Computed values

GGA-PBE gives TaNb3Co8 (R3m, rhombohedral) a volume of 13 A^3/atom. r²SCAN predicts that YScTa2O8 (P2, monoclinic) has a volume of 12 A^3/atom. MACE-MPA-0 (machine-learned potential) predicts that rock-salt ScSe (Fm-3m, cubic) has a volume of 20 A^3/atom. In the lab, it shows a volume of 20.09 Å³/atom (diffraction). GGA-PBE predicts that Hf2Ti3C5 (R-3m, rhombohedral) (ε_biax = +0.5% in the (0001) plane) has a volume of 11 A^3/atom. PET-OMAD-S (machine-learned potential) predicts that LiAu2 (P-3m1, trigonal) has a volume of 16 A^3/atom. PET-OMAD-S (machine-learned potential) gives In5AgTe3 (P-62m, hexagonal) a volume of 27 A^3/atom. MACE-MPA-0 (machine-learned potential) gives NdIrAuSi3 (P-6m2, hexagonal) a volume of 18 A^3/atom. SevenNet-l3i5 (machine-learned potential) predicts that Pd4GeSi3 (Pm, monoclinic) (ε_biax = -1% in the (010) plane) has a volume of 15 A^3/atom. rev-vdW-DF2 predicts that Ga2BiCl (P-6m2, hexagonal) has a volume of 29 A^3/atom. GGA-PBEsol predicts that K4TiSe4 (P-43m, cubic) has a volume of 32 A^3/atom. MACE-MPA-0 (machine-learned potential) predicts that CuTaO3 (R-3c) has a volume of 11 A^3/atom. GGA-PBEsol gives Zr2TaCo3 (Cm, monoclinic) a volume of 15 A^3/atom. PET-OMat-S (machine-learned potential) predicts that FePdB2 (I-4m2, tetragonal) has a volume of 9 A^3/atom. GGA-PBEsol gives Ba2SnPbO6 (P4/mmm, tetragonal) (at a pressure of 10 GPa) a volume of 14 A^3/atom. GGA-PBE gives TaSbO5 (Pmma, orthorhombic) a volume of 14 A^3/atom. SevenNet-l3i5+D3(BJ) (machine-learned potential) predicts that In2SeS (P-6m2, hexagonal) (ε_biax = -0.8% in the (0001) plane) has a volume of 28 A^3/atom.